Compound & Space group & System & Theory & Remark & top zone-centre optical mode [1/cm] & lab value \\
\hline
Ga4AlSb2As3 & Imm2 & - & DFT-PBEsol & without LO-TO splitting & 354 & - \\
BaTiP2 & R-3m & - & PET-MAD-S 1.6 (machine-learned potential) & without LO-TO splitting & 326 & - \\
Ti3Ru5Al2 & P4/mmm & - & SevenNet-0 (machine-learned potential) & without LO-TO splitting & 335 & - \\
Sn3GeSe4 & R3m & - & PET-MAD-S 1.6 (machine-learned potential) & without LO-TO splitting & 172 & - \\
ZnTiPt6 & P4/mmm & - & PET-MAD-S 1.6 (machine-learned potential) & without LO-TO splitting & 243 & - \\
TiO3 & Cmcm & - & GFN1-xTB (tight binding) & without LO-TO splitting & 1239 & - \\
cubic LaTiO3 & - & - & PET-OMat-S (machine-learned potential) & without LO-TO splitting & 610 & LaTiO3 (Pnma): highest zone-centre phonon = 655 cm⁻¹ (300 K, polarized micro-Raman) \\
CsNa5As2 & Immm & - & DFT-PBEsol & without LO-TO splitting & 236 & - \\
Rh2Ni4In7Sn & Pm & - & PET-OMat-S (machine-learned potential) & without LO-TO splitting & 209 & - \\
Sr2GaP2O8F2 & P21/c & -0.75% (001) biaxial strain & DFT (r2SCAN) & without LO-TO splitting & 1071 & - \\
RbPH & P1 & - & SevenNet-0 (machine-learned potential) & doubtful: it relaxed to a cell whose proportions differ from the given one's by over 8%; without LO-TO splitting & 2253 & - \\
ScNiCuAl & P-3m1 & - & DFT-PBEsol & without LO-TO splitting & 340 & - \\
Cd4HgZnS6 & P3m1 & - & DFT-PBEsol & without LO-TO splitting & 322 & - \\
D022 NbAl3 & I4/mmm & - & DFT-PBEsol & without LO-TO splitting & 361 & - \\
Li3AsSe4 & P-43m & - & BEEF-vdW & without LO-TO splitting & 543 & - \\
Li2HfF6 & P-31m & - & DFT (r2SCAN) & without LO-TO splitting & 591 & - \\
CS2 & P42/mnm & - & PET-OMAD-S+D3(BJ) (machine-learned potential) & doubtful: it relaxed to a cell whose proportions differ from the given one's by over 8%; without LO-TO splitting & 1515 & CS2 (Cmce): highest zone-centre phonon = 1530 cm⁻¹ (ATR infrared) \\
C2H12Ga2N2 & P21/c & under 4 GPa & r²SCAN+D3(BJ) & without LO-TO splitting & 3415 & - \\
Au2Sb3 & P63/mmc & - & DFT-PBEsol & without LO-TO splitting & 129 & - \\
LaGa6Al & P4/mmm & - & PET-OMat-S (machine-learned potential) & without LO-TO splitting & 276 & - \\
Cd2AlIn3Se8 & R-3m & - & MACE-MPA-0+D3(BJ) (machine-learned potential) & without LO-TO splitting & 279 & - \\
TiWMn4 & F-43m & - & SevenNet-l3i5 (machine-learned potential) & without LO-TO splitting & 341 & - \\
Ba3Ag2P4 & C2/m & - & DFT-PBEsol & without LO-TO splitting & 332 & - \\
Rb2GeBr2I2 & I4/mmm & - & PET-OMat-S (machine-learned potential) & without LO-TO splitting & 89 & - \\
P13C2 & R-3m & - & hybrid DFT (HSE06) & without LO-TO splitting & 689 & - \\
RuNi3Co2 & P3m1 & - & PET-OMat-S (machine-learned potential) & without LO-TO splitting & 281 & - \\
WIr2Co & Cmcm & - & MACE-MPA-0 (machine-learned potential) & without LO-TO splitting & 240 & - \\
C52H46O4 & P-1 & under 3 GPa & rVV10 & without LO-TO splitting & 3205 & - \\
TiO2 & P63/mmc & at 6 GPa & DFT-PBEsol & without LO-TO splitting & 1090 & TiO2 (rutile, P42/mnm) at ambient pressure: highest zone-centre phonon = 826 cm⁻¹ (Raman) \\
MgIn4Sb4S & R3m & - & PET-OMat-S (machine-learned potential) & without LO-TO splitting & 275 & - \\
Rh2CuAl & P2/m & - & MACE-MPA-0 (machine-learned potential) & without LO-TO splitting & 290 & - \\
Y2CuAgSe4 & Pm & - & MACE-MPA-0 (machine-learned potential) & without LO-TO splitting & 210 & - \\